According to HSEsol, ScAg5 (#12) (biaxially strained by +2% in the (010) plane, cell otherwise fixed) has a calculated bandgap of 0.0 eV. According to SCAN, Ba3BiO (#221) (-1% (111) biaxial strain) has a N(E) within ~0.2 eV of E_F of 0.510 states/eV per atom. According to DFT-LDA, NiRhF6 (#147) has a magnetic moment per atom of 0.2 Bohr magnetons per atom. At the GGA-PBEsol level, NbZn4 (#166) shows a N(E) within ~0.2 eV of E_F of 0.469 states/eV per atom. At the TM level, BaSiO3 (#166) (-1.5% (0001) biaxial strain) shows a conduction-band effective mass of 0.43 m_e. According to r2SCAN meta-GGA, Cd4LaZn (#51) (lattice parameters set to Mg4LaZn values) has a calculated bandgap of 0.0 eV. At the PBEsol+DMFT level, Fe2Mn (#12) (under uniaxial strain of +3% in the [010] direction) shows a calculated bandgap of 0.0 eV. At the SG4 level, V4Nb3 (#166) shows a N(E) within ~0.2 eV of E_F of 1.685 states/eV per atom. At the SCAN+rVV10 level, Zr2Ni3Cu3 (#155) (remark: doubtful: it includes the strain energy of another functional's geometry) shows a formation energy from the elements of -0.3 eV per atom. When unstrained Sr2CuO3 (single-chain cuprate, Immm) is measured, the band gap is 1.5 eV. At the PBEsol+DMFT level, Sr2CuO3 (#71) (biaxially strained by +3% in the (100) plane, cell otherwise fixed) shows a calculated bandgap of 0.0 eV. According to GGA-PBEsol, Pt5Cu3 (#123) has a min. optical phonon freq. at Γ (imag. as negative) of 47.29 cm-1. According to evGW@r2SCAN, In2Ga3P4As (#8) (pressurized to 4 GPa) (remark: doubtful: the k-points may have missed a band edge, or a crossing of bands) has a calculated bandgap of 2.1 eV. According to HSE06 hybrid DFT, Mg4Ge3Se5Te2 (R3m) (-1% biaxial strain in the (0001) plane) has a calculated lowest direct band-gap energy E_dir of 1.467 eV, a strain energy E_s of 1.744 meV per atom and a mean in-plane stress σ_∥ (positive = tensile) of -1.220 GPa. At the SevenNet-l3i5 (machine-learned potential) level, Mg3WPt12 (#123) shows a formation energy from the elements of -0.5 eV per atom. At the GFN1-xTB (tight binding) level, TaW3S5Se3 (#8) (biaxially strained by +2% in the (100) plane, cell otherwise fixed) shows a N(E) within ~0.4 eV of E_F of 0.416 states/eV per atom. At the vdW-DF-cx level, Sc4PtNi2Ga (#166) shows a N(E) within ~0.2 eV of E_F of 0.647 states/eV per atom. At the r2SCAN meta-GGA level, La4GeZrO10 (#38) shows a strong optical absorption onset E_onset at 10 μm⁻¹ of 4.814 eV, a reflectivity R(λ = 589 nm) of 11.68 %, a refractive index n (λ = 589 nm) of 2.039, a 589 nm extinction coefficient of 0.000, a refractive index n (λ = 193 nm) of 2.436 and a 193 nm extinction coefficient of 0.979. At the HSE06 hybrid DFT level, K3Ag3SbAs (#160) (pressurized to 1.5 GPa) shows a calculated bandgap of 1.8 eV. According to SCAN, WCr2PtC (#123) has a N(E) within ~0.4 eV of E_F of 0.563 states/eV per atom and a maximum atom-resolved spin moment of 2.068 μB. According to TPSS, Au5Zn (#189) has a calculated bandgap of 0.0 eV. At the GW (G0W0@r2SCAN) level, a sheet of Mo2S2SeTe (+2.4% biaxial strain in its plane) shows a calculated bandgap of 1.9 eV. At the MACE-MPA-0 (machine-learned potential) level, Ca4ZnSe5 (R-3m) shows a Hill-averaged shear modulus G_H of 14.11 GPa, a Hill-averaged Young's modulus of 38.69 GPa, an elastic modulus C11 of 70.58 GPa, an elastic modulus C12 of 46.47 GPa, an elastic modulus C13 of 31.89 GPa and an elastic modulus C33 of 90.05 GPa. At the r2SCAN+D3(BJ) level, C2H6IBi (Pbca) shows a calculated bandgap of 3.0 eV. According to GGA-PBEsol, Ca2ZnSeO6 (R-3) has an atomic volume of 11 A^3/atom. According to r2SCAN+D3(BJ), Hf2TaSe4Te2 (#12) (+1.5% shear deformation between [010] and [001]) has an average nearest-neighbor distance ⟨d_NN⟩ of 2.663 Å, a minimum first-shell coordination distance d_min of Se of 2.620 Å and a distance from Se to its farthest first-shell neighbor of 2.699 Å. At the TASK level, CdSnMg2Te4 (#82) shows an orientationally averaged effective hole mass (harmonic average) of 0.628 m_e. At the HSE06 hybrid DFT level, Ba4SbTe2F (#139) shows a calculated bandgap of 1.1 eV. Experimentally, unstrained TiB2 (P6/mmm) has a volume of 8.55 Å³/atom (diffraction). At the r2SCAN meta-GGA level, hexagonal TiB2 (under uniaxial strain of +2.4% in the [11-20] direction) shows an atomic volume of 9 A^3/atom. At the r2SCAN meta-GGA level, Zr2WSi2 (P4/mbm) (+0.8% biaxial strain in the (001) plane) shows a reflectivity R(λ = 589 nm) of 51.55 %, a refractive index n (λ = 589 nm) of 3.596, a 589 nm extinction coefficient of 2.927, a refractive index n (λ = 193 nm) of 2.371 and a 193 nm extinction coefficient of 2.281. At the GGA-PBEsol level, Fe3PtPd2Ni2 (#38) (+1% (010) biaxial strain) shows a N(E) within ~0.2 eV of E_F of 0.840 states/eV per atom, a spin polarization near the Fermi level of -62.48 % and a maximum atom-resolved spin moment of 2.990 μB. At the vdW-DF3-opt2 level, NaZnF3 (R3c) (remark: doubtful) shows an orientationally averaged effective hole mass (harmonic average) of 1.621 m_e. At the SevenNet-0 (machine-learned potential) level, MgFe4Ga3 (#166) (pressurized to 8 GPa) shows an atomic volume of 12 A^3/atom.